AuLiCuPSe4 [I-4, no. 82], uniaxial strain ε = +0.5% along [001]
functional: hybrid DFT (HSE06)
remark: without LO-TO splitting
maximum zone-center phonon frequency (no LO-TO splitting): 415 cm-1

PtNi [R-3m], -0.5% biaxial strain in the (11-20) plane
functional: MEAM (force field)
remark: without LO-TO splitting
maximum zone-center phonon frequency (no LO-TO splitting): 237 cm-1

Bi2S2BrI [Pmm2, no. 25]
functional: MACE-MPA-0+D3(BJ) (machine-learned potential)
remark: doubtful: it relaxed to a cell whose proportions differ from the given one's by over 8%; without LO-TO splitting
maximum zone-center phonon frequency (no LO-TO splitting): 222 cm-1

CaSeO4 [I41/amd, no. 141]
functional: PET-OMAD-S (machine-learned potential)
remark: without LO-TO splitting
maximum zone-center phonon frequency (no LO-TO splitting): 870 cm-1

Nb2Pd3 [Immm]
functional: DFT (r2SCAN)
remark: without LO-TO splitting
maximum zone-center phonon frequency (no LO-TO splitting): 208 cm-1

open-framework Si (Si24) [Cmcm]
functional: SevenNet-0 (machine-learned potential)
remark: without LO-TO splitting
maximum zone-center phonon frequency (no LO-TO splitting): 430 cm-1
observed: Si (diamond cubic, Fd-3m): highest zone-centre phonon 520 cm⁻¹ (single crystal, micro-Raman)

CdZnGa4O8 [R3m, no. 160]
functional: DFT-PBEsol
remark: without LO-TO splitting
maximum zone-center phonon frequency (no LO-TO splitting): 747 cm-1

AlB3N4 [P-4m2, no. 115], pressure: 6 GPa
functional: DFT-PBEsol
remark: without LO-TO splitting
maximum zone-center phonon frequency (no LO-TO splitting): 1179 cm-1

4H-SiC [P63mc], +4.5% shear strain between [0001] and [1-100]
functional: DFT-PBEsol
remark: without LO-TO splitting
maximum zone-center phonon frequency (no LO-TO splitting): 907 cm-1
observed: unstrained SiC (3-layer polytype, F-43m): highest zone-centre phonon 795 cm⁻¹ (Raman)

BeCu2SnSeS3 [P1]
functional: PET-MAD-S 1.6 (machine-learned potential)
remark: without LO-TO splitting
maximum zone-center phonon frequency (no LO-TO splitting): 505 cm-1

Hg3Ga3Te2SeI3 [P31m]
functional: HSE06+D3
remark: without LO-TO splitting
maximum zone-center phonon frequency (no LO-TO splitting): 257 cm-1

Y2ScInN4 [P4/mmm, no. 123], under biaxial strain of -1.5% in the (001) plane, other dimensions fixed
functional: PET-MAD-S 1.6 (machine-learned potential)
remark: without LO-TO splitting
maximum zone-center phonon frequency (no LO-TO splitting): 495 cm-1

C4F12P2 [P-1, no. 2], pressure: 0.5 GPa
functional: rVV10
remark: without LO-TO splitting
maximum zone-center phonon frequency (no LO-TO splitting): 1118 cm-1

CaAgO2 [P4/mmm]
functional: DFT-PBEsol
remark: without LO-TO splitting
maximum zone-center phonon frequency (no LO-TO splitting): 629 cm-1

ZrNiCuAl [F-43m], -0.75% biaxial strain in the (001) plane
functional: DFT (r2SCAN)
remark: without LO-TO splitting
maximum zone-center phonon frequency (no LO-TO splitting): 287 cm-1

Cd4Al [Immm, no. 71]
functional: SevenNet-l3i5 (machine-learned potential)
remark: doubtful: it relaxed to a cell whose proportions differ from the given one's by over 8%; without LO-TO splitting
maximum zone-center phonon frequency (no LO-TO splitting): 129 cm-1